- monoclinic CoSe2 (cobalt diselenide) (C2/m, monoclinic), at 3 GPa: GGA-PBEsol mean atomic volume 16.1 Å3/atom [lab value: CoSe2 (Pa-3) at ambient pressure: volume 16.76 Å³/atom (diffraction)]